DFT results

r²SCAN run on Nb2CuAl (Pmmm), +1% (001) biaxial strain finished: volume per atom = 16 Å³/atom
LDA run on rocksalt zirconium monocarbide (Fm-3m) finished: volume per atom = 12 Å³/atom; vs experiment: volume = 12.98 Å³/atom (298 K, diffraction)
GGA-PBEsol run on cubic perovskite SrCoO3 (Pm-3m), +1% biaxial strain in the (111) plane finished: volume per atom = 11 Å³/atom; vs experiment: unstrained SrCoO3 (Pm-3m): volume = 11.23 Å³/atom (diffraction)
PET-OMAD-S (machine-learned potential) run on LuWAs3 (R-3c), at a pressure of 2 GPa finished: volume per atom = 20 Å³/atom
RPBE run on Ni2NCl (P3m1) finished: volume per atom = 14 Å³/atom
optB88-vdW run on La2Ag4TlCd (P4/mmm) finished: volume per atom = 24 Å³/atom
SevenNet-l3i5 (machine-learned potential) run on niobium arsenide (I41md), +2.4% axial strain in the [001] direction finished: volume per atom = 18 Å³/atom; vs experiment: unstrained NbAs (I41md): volume = 17.39 Å³/atom (diffraction)
PET-OMat-S (machine-learned potential) run on GeSi3C3Sn (Pm) finished: volume per atom = 14 Å³/atom